First-principles data

crystal, space group, case, method, remark, cell volume per atom [Å^3/atom], measured
TaP, I41md, -, r²SCAN, -, 15.8, -
c-BP, -, -, GGA-PBEsol, -, 11.5, volume = 11.77 Å³/atom (diffraction)
Ni4AgCuSn2, R-3m, +0.75% biaxial strain in the (10-10) plane, MACE-MPA-0 (machine-learned potential), -, 14.1, -
TaCo12Ga3, P4/mmm, -, GGA-PBE, -, 11.7, -
In3GaAs2Sb2, Cm, +1.2% biaxial strain in the (010) plane, DFT-LDA, -, 29.6, -
Al6P4AsSb, Cm, -, SevenNet-0 (machine-learned potential), -, 22.4, -
Li6MgCl8, Fm-3m, -1.5% biaxial strain in the (110) plane, DFT-LDA, -, 16.3, -
Zr4AlC3, P63/mmc, -, MACE-MPA-0 (machine-learned potential), -, 15.3, -
SbGaAl6N8, Pm, -, PET-OMAD-S (machine-learned potential), -, 11.4, -
tetragonal BaTiO3, P4mm, at 8 GPa, rigid-ion Morse (force field), doubtful, 12.3, BaTiO3 (P4mm) at ambient pressure: volume = 12.85 Å³/atom (diffraction)
SnZnTe2, R-3m, at 4 GPa, GGA-PBEsol, -, 24.7, -
MgZn3O4, Pmm2, -0.8% uniaxial strain along [100], GGA-PBE, -, 12.3, -
GaAlN2, Cm, -1.2% biaxial strain in the (001) plane, SevenNet-l3i5 (machine-learned potential), -, 11.0, -
PbSnSbCl, R3m, -1% biaxial strain in the (0001) plane, GGA-PBEsol, -, 29.5, -
SrMg2As2, P-3m1, -, GGA-PBE, -, 25.7, -
SnSc2Te4, I-4m2, at 4 GPa, DFT-LDA, -, 27.3, -